Computed values

formula  symmetry  case  theory  calculated band gap [eV]  measured
In4Ga3N3Sb4  Cm  at 1.5 GPa  hybrid DFT (HSE06)  0.0  -
γ-indium(II) selenide  R3m  +2% uniaxial strain along [11-20]  HSE06@PBE  0.7  unstrained InSe (layered bulk crystal, polytype not specified, R3m): band gap 1.35 eV (optical transmission)
ordered Ta0.5Nb0.5P  C2  +1% biaxial strain in the (010) plane, other dimensions held  AM05  0.0  -
V2W3N5  P-6m2  +2.4% uniaxial strain along [0001]  vdW-DF-cx  0.0  -